Q: What does HSE06 hybrid DFT give for K2FeF4 (I4/mmm)?
A: The largest atomic magnetic moment is 3.44 Bohr magnetons, the magnetization is 0.00 T and the energy of the lowest non-ferromagnetic order relative to the ferromagnetic state is -29 meV per magnetic atom.

Q: What does r2SCAN meta-GGA give for D03-type V3Al?
A: The volume per atom is 14.2 A^3/atom.

Task: estimate the r2SCAN meta-GGA result for Hf3Nb2Ga3B (P63/mcm).
Answer: calculated energy band gap 0.00 eV

Task: estimate the r2SCAN meta-GGA result for sodium chloride (Cmmm, #65).
Answer: ΔE_f -2.01 eV atom⁻¹
Measurements on NaCl (phase not stated) find a formation enthalpy of -411.2 kJ/mol (standard enthalpy).

Q: What does PBE+U linear response, Monte Carlo give for iron vanadate (I41md, #109) (transition: Néel)?
A: The T_N (linear response) is 144 K.
Experiment gives FeVO4 (P-1) a Néel temperature of 22 K (for Fe, of the Fe moments, by heat capacity and magnetic susceptibility, on a polycrystal).

Task: estimate the r2SCAN meta-GGA result for Na2PtH6 (Fm-3m, #225).
Answer: ΔE_f -0.44 eV atom⁻¹

Q: What does DFT (PBE) give for elpasolite Cs2NaTlF6?
A: The volume per atom is 19.4 A^3/atom.

Task: estimate the r2SCAN meta-GGA result for Sr2AlPaO6 (I4/m, #87).
Answer: calculated min. direct gap 3.80 eV

Q: What does DFT (PBE) give for Ta2WCo2B4 (C2/m, #12)?
A: The crystal density is 12.74 g/cm³, the E_hull (compound itself excluded from the hull) is 47 meV atom⁻¹, the cohesive energy (E_coh) is 7.21 eV atom⁻¹ and the density of states at the Fermi level is 0.50 per eV per atom.

Q: What does DFT (PBE) give for lead hexafluorozirconate (Ama2, #40)?
A: The ΔE_f is -3.22 eV atom⁻¹.

Task: estimate the r2SCAN meta-GGA result for L12 NiPd3.
Answer: volume per atom 14.0 A^3/atom

Q: What does r2SCAN meta-GGA give for RbCr3O8 (C2/m, #12)?
A: The volume per atom is 15.6 A^3/atom.